First-principles data

BEEF-vdW run on WCuAl in Imma finished: energy of formation = -0.07 eV per atom
DFT-r2SCAN run on TiAl3-type Pd₃In finished: lattice constant a = 4.124 Å, lattice constant c = 7.522 Å, density = 11.27 g/cm³, mean distance to the nearest neighbour = 2.791 Å [expt.: a = 4.1, c = 7.476 Å]